DFT results

- Zr3V3Au2 (R32): PET-OMat-S (machine-learned potential) volume per atom 18.0 Å³ per atom
- PbZnO$_{3}$ (R-3, no. 148): r²SCAN volume per atom 12.3 Å³ per atom
- Al$_{6}$N$_{4}$PAs (P3m1, no. 156): r²SCAN+D4 volume per atom 13.4 Å³ per atom
- SnCuLaS$_{3}$ (P2$_{1}$/m, no. 11), (001) in-plane biaxial strain of -1%: CHGNet 0.3.0 (machine-learned potential) volume per atom 24.6 Å³ per atom
- NaCl-type CsBr: AM05 volume per atom 48.3 Å³ per atom
- IrBa (R-3m, no. 166), at 6 gigapascals: PBEsol volume per atom 25.6 Å³ per atom
- Zn$_{3}$Cd$_{2}$Rh (P4/mmm, no. 123): PET-OMat-S (machine-learned potential) volume per atom 17.0 Å³ per atom
- Co$_{2}$PtSi$_{2}$ (P4/mbm, no. 127): r²SCAN volume per atom 11.6 Å³ per atom
- 2H-AlAgO$_{2}$, (11-20) in-plane biaxial strain of +0.75%: GAM volume per atom 11.8 Å³ per atom [expt.: unstrained AlAgO2 (P63/mmc): volume = 11.09 Å³/atom (diffraction)]
- AlNiGe (F-43m, no. 216), +1.6% axial strain in the [110] direction: rev-vdW-DF2 volume per atom 15.2 Å³ per atom
- Hf$_{2}$Ge (I4/mcm, no. 140), +4.5% axial strain in the [100] direction: PBEsol volume per atom 19.2 Å³ per atom
- Ag$_{4}$Nb (I4/m, no. 87), (001) in-plane biaxial strain of -3%: LDA volume per atom 16.0 Å³ per atom
- GaLi$_{3}$ (Fm-3m, no. 225), (110) in-plane biaxial strain of -1.2%: HSE06 volume per atom 15.7 Å³ per atom
- TiSiC$_{2}$ (P6$_{3}$mc, no. 186), at 20 gigapascals: PET-OMAD-S+D3(BJ) (machine-learned potential) volume per atom 10.4 Å³ per atom
- InSc$_{3}$Sr$_{2}$O$_{8}$ (Cm, no. 8), (100) in-plane biaxial strain of +0.75%: r²SCAN volume per atom 12.9 Å³ per atom
- Zn4S3Te (P-4m2): r²SCAN volume per atom 21.6 Å³ per atom
- Al$_{3}$InSb$_{4}$ (Pmm2, no. 25), -0.8% axial strain in the [100] direction: r²SCAN volume per atom 30.6 Å³ per atom
- Ni$_{2}$YB$_{2}$ (C2/c, no. 15): r²SCAN volume per atom 12.0 Å³ per atom
- PdGaO2 (R-3m): mBEEF volume per atom 11.4 Å³ per atom
- Ga$_{2}$InN$_{2}$As (Imm2, no. 44), (001) in-plane biaxial strain of +0.75%: MS-PBEl volume per atom 16.3 Å³ per atom
- YScTe (P4/nmm): LDA volume per atom 23.5 Å³ per atom
- W (Pm-3n, no. 223), +1% axial strain in the [110] direction: BEEF-vdW volume per atom 16.5 Å³ per atom [expt.: unstrained W (Pm-3n): volume = 16.42 Å³/atom (diffraction)]
- Bi4SOSe2Cl4 (Cm), +1.5% uniaxial strain along [001]: PET-OMat-S+D3(BJ) (machine-learned potential) (remark: doubtful: it relaxed to a cell whose proportions differ from the given one's by over 8%) volume per atom 27.0 Å³ per atom
- RuNiSrGe$_{2}$ (I-4m2, no. 119), (001) in-plane biaxial strain of +1.5%: MACE-MPA-0 (machine-learned potential) volume per atom 19.3 Å³ per atom
- Ge$_{3}$PO$_{4}$F$_{3}$ (P1, no. 1): PBEsol (remark: doubtful) volume per atom 16.6 Å³ per atom
- Pt$_{10}$RhIr (I4/mmm, no. 139): HSE06 volume per atom 14.9 Å³ per atom
- CaBaSe$_{6}$ (Amm2, no. 38): HSE12s volume per atom 31.6 Å³ per atom
- Be$_{5}$HgS$_{3}$Se$_{3}$ (P3m1, no. 156): r²SCAN volume per atom 17.5 Å³ per atom
- zinc-blende InP, (110) in-plane biaxial strain of +2%: CHGNet 0.3.0 (machine-learned potential) volume per atom 26.8 Å³ per atom [expt.: unstrained InP (F-43m): volume = 25.27 Å³/atom (diffraction)]
- Sn$_{2}$Pd$_{2}$CuAg$_{3}$ (Amm2, no. 38): SevenNet-0 (machine-learned potential) volume per atom 17.5 Å³ per atom
- Os$_{2}$N (P6$_{3}$/mmc, no. 194): HSEsol volume per atom 10.9 Å³ per atom
- PdSb$_{2}$ (Pnnm, no. 58): vdW-DF2 volume per atom 27.4 Å³ per atom [expt.: PdSb2 (Pa-3): volume = 22.45 Å³/atom (diffraction)]